Computed values

crystal; symmetry; system; expt.; theory; remark; result
CoCdH₃; Cmcm; pressurized to 4 GPa; -; r2SCAN+rVV10; -; cell volume per atom 8.0 Å^3/atom
ilmenite-type MgSnO3; R-3; at 3 GPa; -; HSE06@PBE; -; computed E_g^dir 4.696 eV
MgCdCl₄; -; nanosheet, uniaxial strain of +2% in the sheet plane, transverse to the shortest primitive vector; -; HSE06@PBE; -; computed E_g^dir 5.809 eV
hcp titanium; -; (0001) in-plane biaxial strain of +2.4%, no out-of-plane cell relaxation; -; PET-MAD-S 1.6 (machine-learned potential); without LO-TO splitting; top zone-centre optical mode 178 cm-1
OsGa₃; P4₂/mnm; -; -; vdW-DF-cx; -; electron effective mass 0.57 m_e
CsCl-type CuZr; -; -; -; r2SCAN; -; "near-Fermi-level density of states (DOS, window half-width ≈ 0.2 eV) 1.406 states/eV per atom; mean carrier speed at the Fermi energy 2.824 10⁵ m/s"
Rb2PbO3; Cmcm; -; -; HSE06; -; computed E_g^dir 2.813 eV
rutile SnO2; P42/mnm; -0.8% uniaxial strain along [001]; unstrained SnO2 (P42/mnm): volume = 11.92 Å³/atom (diffraction); PBE+D3(BJ); -; cell volume per atom 12.4 Å^3/atom
Y₂MnFeO₆; P6̄m2; -; -; PBE; not the ground state; net magnetization 0.82 μB/atom
InBiPBr; -; nanosheet, biaxial strain ε_∥ = +2%; -; MACE-MPA-0 (machine-learned potential); without LO-TO splitting; top zone-centre optical mode 211 cm-1
HfZrNb₂O₈; Pm; uniaxial strain ε = -0.75% along [001]; -; PBEsol; -; computed bandgap energy 0.00 eV
GeSi₃; P2/m; +1% [100] uniaxial strain, lateral dimensions fixed; -; GFN1-xTB (tight binding); -; "energy relative to the unstrained structure 1.113 meV/atom; longitudinal stress in uniaxial tension (+) or compression (−) 1.573 GPa"
P2O3; Fd-3m; -; -; rev-vdW-DF2; -; "Voigt–Reuss–Hill shear modulus 5.18 GPa; E_VRH 12.91 GPa; second-order elastic constant C11 13.03 GPa; second-order elastic constant C12 6.21 GPa; second-order elastic constant C44 6.85 GPa"
Li₂AgH₃; C2/m; -; -; PBE; -; hole effective mass (harmonic mean over directions) 0.146 m_e
calcite-type cadmium carbonate; -; -; volume = 11.39 Å³/atom (diffraction); PBE; -; cell volume per atom 12.1 Å^3/atom
wurtzite germanium carbide; -; wurtzite starting geometry; -; AM05; doubtful: it includes the strain energy of another functional's geometry; relative total energy (R3m phase taken as zero) 2.83 meV/atom
Ti₂VC₃; I4/mmm; -; -; MACE-MPA-0 (machine-learned potential); -; E_form -0.75 eV atom⁻¹
cubic silicon diphosphide; -; -; volume = 15.28 Å³/atom (diffraction); revTPSS; -; cell volume per atom 15.4 Å^3/atom
CrFeB₂; I4₁md; -; -; SevenNet-l3i5 (machine-learned potential); without LO-TO splitting; top zone-centre optical mode 757 cm-1
CsCoAsO₄; Pna2₁; -; -; r2SCAN; -; net magnetization 0.00 μB/atom
BeZnO₂; P3m1; -; -; HSE06; -; computed bandgap energy 2.71 eV
Cd₅Se₂Te₃; I4̄m2; -; CdSe0.4Te0.6 (alloy): band gap = 1.32 eV (minimum of gap versus composition); HSE06; -; computed bandgap energy 1.25 eV
B₂NP; P6̄m2; -; -; LDA; -; "Voigt–Reuss–Hill shear modulus 50.16 GPa; E_VRH 128.0 GPa; second-order elastic constant C11 480.3 GPa; second-order elastic constant C12 222.9 GPa; second-order elastic constant C13 1.22 GPa; second-order elastic constant C33 32.12 GPa"
InAlO₃; Pm3̄m; pressurized to 4 GPa; -; PBEsol; -; cell volume per atom 9.8 Å^3/atom